How well do first-principles methods describe C18H16MnN5O4 (P-1)?

### Volume
| source | value | notes |
|---|---|---|
| expt. | 9.96 Å³/atom | 296 K, diffraction |
| rVV10 | 9.467 Å³/atom | calculated |
| r²SCAN+rVV10 | 9.32 Å³/atom | calculated |